We ran r²SCAN+D3(BJ) on the Cd_Ag defect in anti-CdI2-type Ag₂O (1/18 substitution) (remark: doubtful: it includes the strain energy of another functional's geometry) and found that its substitution energy is -1.6 eV. When the B_Si defect in diamond cubic Si (space group Fd-3m) (1/54 substitution) is calculated with DFT-r2SCAN, the substitution energy is 0.9 eV. When hexagonal HfReSi (space group P-62m) is calculated with DFT (LDA), the density of states within about 0.4 eV of the Fermi level is 0.301 states/eV per atom. When a rhombohedral PbSnS₂(10-10) slab (space group R-3m) (slab thickness = 5.9 Å) is calculated with DFT-PBEsol, the electron affinity is 4.1 eV. When CsPbBrCl2 (space group P4/mmm) is calculated with DFT-PBE, the volume is 40 Å³ per atom. We ran DFT-PBEsol on a B20 NiSi(001) slab (space group P2₁3) (slab thickness = 11.2 Å) and found that its mean distance to the nearest neighbour is 2.311 Å, its distance between the film's outermost nuclei is 9.864 Å and its shortest distance between two atoms is 2.250 Å. When a (110) film of InSb (about 9 Å thick) is calculated with PBEsol+D3(BJ), the ionization potential is 4.5 eV. We ran DFT (LDA) on a tetragonal In(001) slab (space group I4/mmm) (slab thickness = 6.8 Å) and found that its work function is 4.4 eV. When In (I4/mmm) is measured, the work function is 4.12 eV. We ran DFT-r2SCAN on the neutral V_O defect (next to 3 Mg and 1 Zn) in rhombohedral ordered Mg₀.₅Zn₀.₅O (space group R3m) (28-atom supercell) and found that its mean outward shift of the defect site's first shell of neighbours is -0.059 Å and its largest shift of a host atom is 0.296 Å. We ran DFT-PBEsol on an orthorhombic TiCoSi(010) slab (space group Pnma) (slab thickness = 7.3 Å) and found that its density of states within about 0.2 eV of the Fermi level is 0.947 states/eV per atom. When monoclinic ordered MgSe₀.₇₅Te₀.₂₅ (space group Cm) is calculated with SevenNet-l3i5+D3(BJ) (machine-learned potential), the shear modulus (Hill average) is 15.89 GPa, the Young's modulus (Hill average) is 42.57 GPa, the Poisson's ratio (Hill average) is 0.339, the longitudinal speed of sound in a polycrystal is 4.326 km/s, the transverse speed of sound in a polycrystal is 2.134 km/s and the elastic Debye temperature is 236.4 K. When the neutral V_As defect (6-fold site) in triclinic Sb₄As₃Br₃ (space group P-1) (40-atom supercell) is calculated with PBE+D3(BJ), the density of states within about 0.4 eV of the Fermi level is 0.175 states/eV per atom. We ran WC on an A7 Sb(0001) slab (slab thickness = 11.0 Å) (remark: doubtful: the k-mesh, or the interpolation on it, may be too coarse) and found that its density of states within about 0.2 eV of the Fermi level is 0.072 states/eV per atom. We ran DFT-PBEsol on LiAgS (space group I4/mmm) (remark: doubtful: it includes the strain energy of another functional's geometry) and found that its formation energy is -0.6 eV per atom. We ran HSE06@PBE on a zinc-blende ZnO(110) slab (slab thickness = 6.4 Å) and found that its electron affinity is 4.4 eV. Measurements on ZnO (wurtzite, P63mc) find an electron affinity of 4.57 eV (298 K). When an isolated sheet of monoclinic Ge₃Si₃P₄As₂ (space group Cm) (2 layers thick) is calculated with r²SCAN+D3(BJ) (remark: doubtful), the electron affinity is 3.9 eV. We ran DFT (LDA) on the In_Ge defect (site 2 of 2) in a sheet of GeAsSe (1/8 substitution) and found that its electron affinity is 5.7 eV. We ran DFT-r2SCAN on the neutral V_Sb defect in rhombohedral GeSb₂Te₄ (space group R-3m) (28-atom supercell) and found that its density of states within about 0.4 eV of the Fermi level is 0.457 states/eV per atom. When the Ge_Al defect in C15 YAl₂ (1/16 substitution) is calculated with revTPSS (remark: doubtful: it includes the strain energy of another functional's geometry), the substitution energy is -0.4 eV. We ran vdW-DF-C09 on monoclinic WMoS₂Te₂ (space group Cm) and found that its calculated smallest direct gap is 1.227 eV. We ran DFT-HSE06 on a monoclinic ordered SnS₀.₅Te₀.₅(010) slab (space group Cm) (slab thickness = 6.4 Å) (remark: doubtful: the step to a band edge, which was taken from another method's bands, may not hold here) and found that its calculated band gap is 0.4 eV. We ran DFT-PBEsol on orthorhombic ordered In₀.₄Ga₀.₆Sb (space group Imm2) and found that its lowest optical phonon at the zone centre (negative if imaginary) is 31.41 cm⁻¹. When a hexagonal Mo₃TlTe₃(0001) slab (space group P6₃/m) (slab thickness = 4.6 Å) is calculated with DFT-PBE, the calculated band gap is 0.0 eV. We ran DFT-r2SCAN on the neutral V_Sn defect in rhombohedral TiSn₃S₈ (space group R-3m) (24-atom simulation cell, with respect to the elemental phases) and found that its formation energy is 2.3 eV.